## AgCo2Al6 [No. 123], at p = 4 GPa
PBE results
density of states within about 0.2 eV of the Fermi level: 0.608 states/eV per atom

## ordered Sn0.2Si0.8C [No. 8]
PET-MAD-S 1.6 (machine-learned potential) results
volume: 11.4 Å³ per atom

## ordered Hf0.5Zr0.5N [No. 5]
SevenNet-0 (machine-learned potential) results
shear modulus (Hill average): 96.19 GPa
Young's modulus (Hill average): 257.8 GPa
Poisson's ratio (Hill average): 0.340
longitudinal speed of sound in a polycrystal: 6.207 km/s
transverse speed of sound in a polycrystal: 3.056 km/s
elastic Debye temperature: 446.2 K

## HfTiO4 [P21/m], +1.2% biaxial strain in the (010) plane
optB88-vdW results
calculated smallest direct gap: 3.382 eV

## HfTiMo2C4 [No. 12], [010] axis strained by -3%, remaining dimensions unchanged
PBE results
density of states within about 0.2 eV of the Fermi level: 0.280 states/eV per atom
energy relative to the unstrained cell: 17.93 meV/atom
uniaxial stress, positive in tension: -18.52 GPa

## KLaTe2 [No. 166], uniaxial strain ε = -3% along [1-100]
r²SCAN+rVV10 results
volume: 38.0 Å³ per atom
measured: unstrained KLaTe2 (R-3m): volume 38.36 Å³/atom (diffraction)

## ordered Zr0.5Ti0.5Si [No. 11], +0.5% isotropic strain within the (100) plane
PBE results
density of states within about 0.2 eV of the Fermi level: 0.307 states/eV per atom
energy relative to the unstrained cell: 0.688 meV/atom
mean in-plane stress, positive in tension: 1.469 GPa

## Pt3PdGeSi3 [No. 6], -3% isotropic strain within the (010) plane
r2SCAN results
density of states within about 0.2 eV of the Fermi level: 0.224 states/eV per atom